Calculated properties

[SCAN+rVV10] hexagonal GeSb4Te7 in No. 164: volume = 31 A^3/atom
[GW (G₀W₀@r²SCAN)] Cu2SrO2 in No. 141, +0.5% (110) biaxial strain: calculated band-gap energy = 2.7 eV; vs lab value: Cu2SrO2 (I41/amd): band gap = 3.2 eV (p-type)
[PET-MAD-S 1.6 (machine-learned potential)] SrCaCuP2 in Cmc21 (remark: without LO-TO splitting): top zone-centre optical mode = 299 cm⁻¹
[B1WC] N in No. 136: calculated band-gap energy = 8.6 eV; vs lab value: N2 (Pa-3): optical gap = 8.5 eV (film, 6 K, VUV absorption)
[HSE06] Cu5Co in No. 65, external pressure of 5 GPa: calculated band-gap energy = 0.0 eV
[r2SCAN] Rb2SiAsP in No. 46, at the lattice parameters of K2SiAsP: hole effective mass (harmonic mean over directions) = 0.736 m0
[SevenNet-l3i5 (machine-learned potential)] CuCdCa2O4 in No. 65: arithmetic mean of the Voigt and Reuss shear moduli = 40.81 GPa, VRH Young's modulus = 108.5 GPa, Voigt-Reuss-Hill Poisson ratio ν_VRH = 0.330, longitudinal sound velocity vl (polycrystalline) = 5.689 km/s, transverse elastic wave velocity in the polycrystal = 2.868 km/s, Debye temperature (elastic) = 403.2 K
[PBEsol] ZnCs2Cl3F2 in No. 38, uniaxial [010] strain of +1%: DOS near EF (about ±0.2 eV) = 0.924 states/eV per atom, elastic strain energy = 0.067 meV atom⁻¹, longitudinal stress in uniaxial tension (+) or compression (−) = 0.133 GPa
[LDA] GeBi2S2Te2 in Imm2: formation energy from the elements = -0.2 eV atom⁻¹
[r2SCAN] GaMnCu2Se4 in No. 121 (remark: doubtful: it includes the strain energy of another functional's geometry): formation energy from the elements = -0.6 eV atom⁻¹
[PET-MAD-S 1.6 (machine-learned potential)] Sn2Os in No. 140, uniaxial [100] strain of +3%: elastic strain energy = 8.895 meV atom⁻¹, longitudinal stress in uniaxial tension (+) or compression (−) = 4.889 GPa
[MVS] C28H18P6 in No. 2 (remark: doubtful): hole effective mass (harmonic mean over directions) = 0.677 m0
[PET-MAD-S 1.6 (machine-learned potential)] HfLi2Ba2S5 in No. 12: arithmetic mean of the Voigt and Reuss shear moduli = 28.58 GPa, VRH Young's modulus = 71.14 GPa, Voigt-Reuss-Hill Poisson ratio ν_VRH = 0.244, longitudinal sound velocity vl (polycrystalline) = 4.355 km/s, transverse elastic wave velocity in the polycrystal = 2.533 km/s, Debye temperature (elastic) = 292.6 K
[r2SCAN] Au2In2Sb in P3m1: DOS near EF (about ±0.2 eV) = 0.376 states/eV per atom
[LDA] In2CS in No. 122: formation energy from the elements = 0.1 eV atom⁻¹
[r2SCAN] La5Sb4As in Immm: volume = 34 A^3/atom